First-principles data

| Crystal | Space group | experimental value | Theory | Volume [Å³ per atom] |
|---|---|---|---|---|
| B2 YAl | - | - | PBEsol | 22.6 |
| Ruddlesden-Popper TiSr<sub>2</sub>O<sub>4</sub> | - | volume 13.58 Å³/atom (diffraction) | rigid-ion Morse (force field) | 13.8 |
| Ag2Sn2Si3GeTe8 | C2/m | - | SevenNet-l3i5 (machine-learned potential) | 27.1 |
| CuLiY<sub>2</sub>Ba<sub>2</sub>Se<sub>6</sub> | Pm | - | PBEsol | 26.3 |